Simulation summary

Formula; Space group; Method; Average volume per atom [Å³ per atom]; lab value
NaZnNb3O9; Cc; r2SCAN; 12.0; -
Na2NiSe2; Cmc2_1; r2SCAN; 21.2; -
BaMg2In2; I4/mmm; r2SCAN+rVV10; 29.5; -
Na4WO5; I4; r2SCAN; 12.4; -
HgBe2F6; C2/c; r2SCAN; 12.7; -
TiPN3; Pmc2_1; r2SCAN; 12.0; -
NaMgPd2Sb2; P-4m2; r2SCAN; 21.4; -
monoclinic ferroelectric tin hexathiohypodiphosphate; -; r2SCAN+rVV10; 23.4; volume 22.86 Å³/atom (diffraction)
Lu2ZrSb2; P4/nmm; PBEsol; 25.1; -
Li10Zn4O9; P4_2/nmc; r2SCAN; 9.4; -
Zr2Ru3Si; R-3m; r2SCAN; 16.0; -
half-Heusler LiMgP; -; r2SCAN+rVV10; 17.8; -